First-principles data

Compound & Space group & System & Theory & Remark & Result & experimental value \\
\hline
calcium metaborate & No. 66 & - & LAK & doubtful & directional harmonic mean hole mass ⟨1/m$_{h}$*⟩⁻¹ 1.367 m_e & - \\
α-silicon nitride & No. 159 & - & HSE & - & calculated smallest valence-to-conduction band gap at the same k-point 6.234 eV & optical gap = 5.6 eV (powder, diffuse reflectance edge) \\
Ti$_{2}$ZnN & No. 194 & shear strain of +3.38% between the [0001] and [11-20] directions & r2SCAN+rVV10 & - & N(E) within ~0.2 eV of E$_{F}$ 0.496 states/eV per atom & - \\
HfZrTi2Pd4Cu4Ga4 & I-42m & - & GGA-PBEsol & - & V/N 14.6 A^3/atom & - \\